Simulation summary

We ran DFT-r2SCAN on In2Ga2P3Bi (space group R3m, #160) and found that its average volume per atom is 26 A^3/atom. We ran vdW-DF3-opt1 on Ti2Ag2NiCuZn2 (space group P-4m2) and found that its average volume per atom is 14 A^3/atom. We ran DFT (LDA) on InGaP2 (space group Cmmm, #65) (at 1.5 GPa) and found that its average volume per atom is 23 A^3/atom. We ran DFT-PBEsol on SrCu4P2 (space group R-3m, #166) and found that its average volume per atom is 15 A^3/atom. We ran DFT (LDA) on KCa2TaO5 (space group Immm, #71) and found that its average volume per atom is 14 A^3/atom. We ran PET-OMAD-S (machine-learned potential) on Co2PtNiAlSi (space group I212121, #24) (-1% biaxial strain parallel to (100)) and found that its average volume per atom is 13 A^3/atom. We ran vdW-DF on Rh2In2Sn (space group P-3m1, #164) and found that its average volume per atom is 21 A^3/atom. We ran MACE-MPA-0 (machine-learned potential) on Al2In2N2PAs (space group Pmm2) (+1% biaxial strain in the (100) plane) (remark: doubtful: it relaxed to a cell whose proportions differ from the given one's by over 8%) and found that its average volume per atom is 18 A^3/atom. When SrRuIrSe6 (space group P312, #149) is calculated with BLYP (remark: doubtful: it relaxed to a cell whose proportions differ from the given one's by over 8%), the average volume per atom is 26 A^3/atom. When BaCd2Sb (space group P4mm, #99) is calculated with SCAN+rVV10, the average volume per atom is 32 A^3/atom. We ran r2SCAN+D4 on CdSiN2 (space group I-42d, #122) (at 8 GPa) and found that its average volume per atom is 11 A^3/atom. When Pd (space group Fm-3m) (+2.4% uniaxial strain along [110]) is calculated with rSCAN, the average volume per atom is 15 A^3/atom. In experiments on unstrained Pd (Fm-3m), the volume is 14.71 Å³/atom (diffraction). When Tl4GeBi2S (space group I-42m, #121) is calculated with DFT-HSE06, the average volume per atom is 35 A^3/atom. When Y2CuAgSn (space group Amm2, #38) (at 2 GPa) is calculated with DFT-PBEsol, the average volume per atom is 21 A^3/atom. When Sn2ZrSe5Te (space group Cm) is calculated with vdW-DF-cx, the average volume per atom is 27 A^3/atom. When Ga5AlPBi5 (space group P3m1, #156) is calculated with DFT-r2SCAN, the average volume per atom is 30 A^3/atom. When Lu2AgO2 (space group I4/mmm, #139) is calculated with DFT-r2SCAN, the average volume per atom is 17 A^3/atom. When LaTa2Ge2 (space group I4/mmm, #139) is calculated with DFT-PBEsol, the average volume per atom is 20 A^3/atom. When TaPt2 (space group Cmcm, #63) is calculated with r2SCAN+SOC, the average volume per atom is 16 A^3/atom. In the lab, TaPt2 (Cmcm) shows a volume of 15.90 Å³/atom (diffraction). We ran r2SCAN+rVV10 on YNi3Cu2 (space group P6/mmm, #191) (+1.5% biaxial strain parallel to (0001)) and found that its average volume per atom is 14 A^3/atom. When Ga3AlP4 (space group Pm, #6) is calculated with DFT-HSE06, the average volume per atom is 20 A^3/atom. When CSi2 (space group Imm2, #44) is calculated with PET-MAD-S 1.6 (machine-learned potential), the average volume per atom is 13 A^3/atom. We ran r2SCAN+SOC on Ta5NbC4 (space group P4/m, #83) (at 6 GPa) and found that its average volume per atom is 12 A^3/atom. When YScIn2N4 (space group I4/mmm) (at 8 GPa) is calculated with PET-OMAD-S (machine-learned potential), the average volume per atom is 12 A^3/atom.